Calculated properties

* orthorhombic Na2 O3 Zr1 (space group Cmmm): GGA-PBEsol CBM effective mass 0.73 m₀
* monoclinic Au2 Cl1 Cs1 H1 Rb3 (space group Pm): PET-OMat-S (machine-learned potential) compression modulus 10 GPa
* monoclinic Ag1 B1 S2 (space group C2/c): HSE06+D3 minimum first-shell distance around Ag 2.422 angstrom, d_max from Ag to its first coordination shell 2.422 angstrom
* trigonal F6 Li2 Zr1 (space group P-31m): GGA-PBEsol cell volume per atom 11.1 Å³/atom; vs lab value: volume 11.09 Å³/atom (diffraction)
* rhombohedral Cr1 Mn3 Mo2 (space group R-3m), +1% biaxial strain parallel to (0001): MACE-MPA-0 (machine-learned potential) cell volume per atom 13.0 Å³/atom
* Ruddlesden–Popper Sr3Ti2O7 (space group I4/mmm), -1.6% biaxial strain parallel to (001): r2SCAN+D3(BJ)-ATM lowest zone-center optical phonon frequency (negative if imaginary) 97.92 1/cm, average high-frequency dielectric constant 4.922, static refractive index n(0) averaged over directions 2.219, n_e − n_o -0.063; vs lab value: unstrained Sr3Ti2O7 (I4/mmm): electronic permittivity 4.7 (powder, infrared reflectivity fit)
* wurtzite ZnO, -1% [1-100] uniaxial strain: r²SCAN average lateral strain 0.368 %
* monoclinic Bi1 Co2 K3 O6 (space group C2/m): HSE (remark: not the ground state) E_form -1.33 eV/atom
* tetragonal ordered Hf0.5Zr0.5O2 (space group P-4m2), (1+1) SL: DFT-LDA cell volume per atom 10.7 Å³/atom
* monoclinic Fe1 Nb1 Ti2 V2 (space group C2/m): r2SCAN+rVV10 cell volume per atom 14.9 Å³/atom
* tetragonal Co1 Ru1 Si2 Zr1 (space group I-4m2): r²SCAN D(E) averaged from about 0.2 eV below to about 0.2 eV above E_F 0.433 states/eV per atom, intraband plasma frequency ω_p (isotropic average) 4.438 eV, Drude plasma frequency for light polarized in the basal plane 3.820 eV, ω_p ∥ c 5.468 eV, product of resistivity and electron mean free path, averaged over directions 14.06 10⁻¹⁶ Ω m², (ρλ)_ab 17.34 10⁻¹⁶ Ω m²
* TiZn3 (space group P63/mmc): r²SCAN phonon-limited in-plane resistivity ρ_ab at 300 K 29.16 micro-ohm cm, c-axis resistivity due to electron-phonon scattering at 300 K 29.58 micro-ohm cm, electron-phonon mass enhancement parameter λ 0.428, electron mean free path at 300 K 6.709 nm
* tetragonal Al6 Lu1 Ti1 (space group P4/mmm): GGA-PBEsol elastic constant C33 186.1 GPa, elastic constant C44 76.22 GPa, ν_H 0.203, longitudinal sound speed in the polycrystalline material 6.352 km/s, transverse wave speed c_T in a polycrystalline solid 3.879 km/s, Debye temperature derived from elastic moduli 500.1 K
* Lu3AlN (space group Pm-3m): r²SCAN ν_H 0.195, longitudinal sound speed in the polycrystalline material 4.773 km/s, transverse wave speed c_T in a polycrystalline solid 2.939 km/s, Debye temperature derived from elastic moduli 357.3 K
* cubic Ir1 Ti7 (space group Pm-3): LAK E_form -0.17 eV/atom
* BiSb3Te4S2 (space group Pm): MACE-MPA-0+D3(BJ) (machine-learned potential) E_form -0.25 eV/atom
* rhombohedral Ra1 S1 Sr1 Te1 (space group R3m), +3% [0001] uniaxial strain: B3LYP theoretical smallest direct gap 3.350 eV
* orthorhombic Cu2 S3 Sn1 (space group Cmc2_1): r²SCAN cell volume per atom 20.0 Å³/atom; vs lab value: Cu2 S3 Sn1 (Cc): volume 20.06 Å³/atom (293 K, diffraction)
* rhombohedral Al2 Ga1 P3 (space group R3): r²SCAN theoretical smallest direct gap 2.307 eV
* tetragonal Co1 Ti2 (space group I4/mmm): LAK cell volume per atom 15.3 Å³/atom; vs lab value: Co1 Ti2 (Fd-3m): volume 12.70 Å³/atom (diffraction)
* triclinic Ag4 S2 Se3 Sn2 Te1 (space group P1): r²SCAN mean bond length at the Te site for 4-fold coordination 2.766 angstrom
* tetragonal ordered Sn0.5Ge3.5C (space group I-4m2), -1% biaxial strain parallel to (100): GGA-PBEsol lowest zone-center optical phonon frequency (negative if imaginary) 29.05 1/cm
* monoclinic Se4 Te1 Ti1 (space group C2/m): r2SCAN+D3(BJ) density ρ 5.436 g/cm^3, mean NN distance 2.610 angstrom, cell parameter a 13.69 angstrom, b-axis lattice constant 3.730 angstrom, c-axis length 6.666 angstrom, lattice parameter β (conventional cell) 118.1 deg
* orthorhombic Al2 N1 P1 (space group Pmc2_1): r²SCAN CBM effective mass 0.26 m₀